Computed values

cubic CuRh2O4 / r2SCAN / density of states within about 0.4 eV of the Fermi level 0.685 states/eV per atom / spin polarisation near the Fermi level -45.90 % / largest spin moment on one atom 0.370 μB [measured: CuRh2O4 (I41/amd): ordered moment 0.56 μB (for Cu, reduced by quantum fluctuations, at 4 K, by neutron diffraction, on a powder)]
Zr10CrSb4As [C2], neutral Sb interstitial, 32-atom cell / HSE06 / density of states within about 0.4 eV of the Fermi level 0.551 states/eV per atom